First-principles data

At the HISS level, LaBS3 [P21/m] shows a computed band gap of 2.67 eV. As measured, LaBS3 (Pna21) has a band gap of 3.18 eV.

At the DFT-LDA level, Ba2SrCa [P4mm] shows a density of states within about 0.4 eV of the Fermi level of 1.121 states/eV per atom.